Calculations on lithia (Li$_2$O) [Fm$\bar{3}$m, No. 225] with MS2 yield a bulk modulus of 89 GPa. In the lab, Li2O (Fm-3m) shows a bulk modulus of 75 GPa (antifluorite (alpha), powder XRD under pressure).

With rVV10, we obtain for lithium metal (Li) [Im$\bar{3}$m, No. 229] a bulk modulus of 14 GPa. Experimentally, it has a bulk modulus of 11.5 GPa (compressibility).

Calculations on MgCu2 [Fd-3m] with OFR2 yield a bulk modulus of 106 GPa. Experiment gives it a bulk modulus of 88 GPa (single crystal, 300 K, adiabatic, from single-crystal elastic constants).

Calculations on PdH [Fm-3m] (on the r2SCAN structure) with RPA yield a bulk modulus of 200 GPa. Experiment gives it a bulk modulus of 187 GPa (polycrystal, X-ray diffraction in a diamond anvil cell).

Calculations on YHfSn [P4/nmm] with r2SCAN meta-GGA yield a bulk modulus of 82 GPa.

With r2SCAN meta-GGA, we obtain for Sr$_3$RuO$_6$ [P2$_1$/c, No. 14] a bulk modulus of 115 GPa.

With LAK, we obtain for lithium hydride (LiH) [Fm$\bar{3}$m, No. 225] a bulk modulus of 35 GPa. When it is measured, the bulk modulus is 34.24 GPa (B1 (NaCl type)).

Calculations on LaAuSb$_2$ [P4/nmm, No. 129] (using the r2SCAN-rVV10 relaxed structure) with RPA yield a bulk modulus of 78 GPa.